First-principles data

Li2 O4 Rh1 Sc1 [P-3m1], at 2.5 GPa
functional: SevenNet-0+D3(BJ) (machine-learned potential)
volume: 12.1 Å³/atom

Pd1 S2 Te2 V1 [P2/m]
functional: r2SCAN meta-GGA
volume: 22.3 Å³/atom

ordered AlP0.5Sb0.5 [R3m]
functional: PET-OMAD-S (machine-learned potential)
volume: 24.5 Å³/atom

cubic BaTiO3 [Pm-3m], +1.5% uniaxial strain along [111]
functional: rigid-ion Morse (force field)
volume: 12.9 Å³/atom
experiment: unstrained BaTiO3 (Pm-3m): volume 12.86 Å³/atom (diffraction)